Computed values

GGA-PBEsol run on ordered NaI₀.₅Cl₀.₅ in P4/mmm finished: mean atomic volume = 28.2 Å³ per atom
CHGNet 0.3.0 (machine-learned potential) run on tetragonal SrC2 in I4/mmm, +1% uniaxial strain along [110] finished: mean atomic volume = 19.4 Å³ per atom; vs lab value: unstrained SrC2 (I4/mmm): volume = 19.09 Å³/atom (diffraction)
MACE-MPA-0 (machine-learned potential) run on α-ditantalum carbide in P-3m1 finished: mean atomic volume = 13.8 Å³ per atom; vs lab value: volume = 13.77 Å³/atom (293 K, diffraction)
PBEsol+D3 run on zinc-blende aluminum monophosphide in F-43m, at p = 2 GPa finished: mean atomic volume = 19.8 Å³ per atom
GGA-PBEsol run on stannite Cu2ZnGeSe4 in I-42m finished: mean atomic volume = 21.5 Å³ per atom; vs lab value: volume = 21.73 Å³/atom (diffraction)
PET-OMat-S (machine-learned potential) run on intermetallic TaAl in Pm-3m finished: mean atomic volume = 16.7 Å³ per atom
r2SCAN meta-GGA run on C54 TiSi2 in Fddd, +1.5% uniaxial strain along [010] finished: mean atomic volume = 14.2 Å³ per atom; vs lab value: unstrained TiSi2 (Fddd): volume = 14.14 Å³/atom (diffraction)
GGA-PBE run on 3C-gallium monophosphide, at p = 4 GPa finished: mean atomic volume = 20.0 Å³ per atom; vs lab value: GaP (F-43m) at ambient pressure: volume = 20.24 Å³/atom (diffraction)
r2SCAN meta-GGA run on ZrTa2C3 in I4/mmm finished: mean atomic volume = 11.7 Å³ per atom
r2SCAN meta-GGA run on ZrTiC in R3m finished: mean atomic volume = 15.2 Å³ per atom
DFT-LDA run on ordered InP₀.₅Sb₀.₅ in P-4m2 finished: mean atomic volume = 28.7 Å³ per atom
SevenNet-0 (machine-learned potential) run on rock-salt titanium(III) nitride in Fm-3m, ε_biax = -0.5% in the (110) plane finished: mean atomic volume = 9.6 Å³ per atom; vs lab value: unstrained TiN (Fm-3m): volume = 9.49 Å³/atom (diffraction)